Computed values

compound  symmetry  system  method  remark  result  expt.
Nb3Ir  Pm-3n  Co substituting for Ir, 1 in 8  HSE06 hybrid DFT  -  density of states within about 0.4 eV of the Fermi level 0.516 states/eV per atom  -
pyroxene-type BiGaO3  -  Zr_Bi center, substituted fraction x = 1/8  DD-r²SCANH  doubtful  calculated widest gap near the Fermi level 1.757 eV  -
triclinic BaAg2Bi2  P-1  Pb_Ag center (6-fold site), substituted fraction x = 1/12  DFT-LDA  doubtful: it includes the strain energy of another functional's geometry  substitution energy 0.55 eV  -
monoclinic SrWO4 (strontium tungstate)  P2/c  -  DFT-LDA  -  formation energy -2.94 eV/atom  SrWO4 (I41/a): formation enthalpy -1639 kJ/mol (298 K, Barin's thermochemical tables)